First-principles data

[DFT (LDA)] B2FeNi, (010) film, around 9 Å in thickness, indices relative to the ordered structure's axes, outermost Fe exchanged for Pd: WF = 5.40 eV
[SevenNet-l3i5 (machine-learned potential)] C5NZr6 (P-3m1, #164), neutral vacancy on the zirconium sublattice (site 1 of 3), 36-atom simulation cell, with respect to the elemental phases: defect formation energy = 6.10 eV
[DFT (LDA)] C3NbSi2 (11-20) (P3m1, #156), 4.7 Å thick layer: WF = 4.53 eV
[SevenNet-0 (machine-learned potential)] ZrTiCoSi2 (I-4m2), neutral Co vacancy, 25-atom cell, from the pure elements: defect formation energy = 1.66 eV
[PET-OMat-S (machine-learned potential)] B20 manganese monosilicide (001), 8.9 Å thick layer: γ_surf = 2.07 J m-2
[DFT (r2SCAN)] Al2AsN (010) (Cm, #8), 7.1 Å thick layer: calculated smallest direct gap = 0.898 eV
[LDA+U] F4MnNi (Cmmm, #65): maximum spin magnetic moment on a single atom = 4.665 μ_B
[PBE+D3(BJ)] As7Sb (Pm, #6), silicon dopant on an arsenic site (site 7 of 7), 1/28 substitution: substitution energy = 0.21 eV
[PBE+D3(BJ)] S4Se4TaW3 (P3m1, #156), neutral vacancy on the sulfur sublattice (site 3 of 4), 36-atom simulation cell, with respect to the elemental phases: defect formation energy = 3.77 eV
[LAK] LiRuSn4 (I4/mcm, #140), neutral lithium antisite on the ruthenium site, 24-atom simulation cell, with respect to the elemental phases (remark: doubtful: it includes the strain energy of another functional's geometry): defect formation energy = 1.32 eV
[DFT-PBE] C3Ta2V (001) (Immm, #71), 13.8 Å thick layer: WF = 4.13 eV
[DFT-PBEsol] Ag5Cl2PS4 (Amm2, #38): V/N = 20.5 Å³ per atom [experiment: volume = 21.53 Å³/atom (diffraction)]
[DFT-PBEsol] YAgTe2 (P-421m), (100) surface, 17.3 Å film: calculated smallest direct gap = 0.631 eV
[DFT (LDA)] NaCl-type indium monotelluride (110), 4.4 Å thick layer: calculated band gap = 0.00 eV [experiment: bulk InTe (tetragonal TlSe-type, I4/mcm): band gap = 0.4 eV (77 K, scanning tunnelling spectroscopy)]
[DFT-PBEsol] aluminum arsenide (AlAs), (110)-oriented surface, 18.1 Å thick layer: average nearest-neighbor distance = 2.448 Å, extent of the slab's atomic coordinates along the surface normal = 16.53 Å, shortest interatomic contact = 2.426 Å
[DFT (LDA)] IrPtSi4Ti2 (Pm, #6), hafnium dopant on a titanium site (site 1 of 2), with 25% hafnium and +1.5% equibiaxial strain parallel to (100) in the ordered crystal's frame: average DOS within approximately ±0.4 eV of the Fermi level = 0.446 states/eV per atom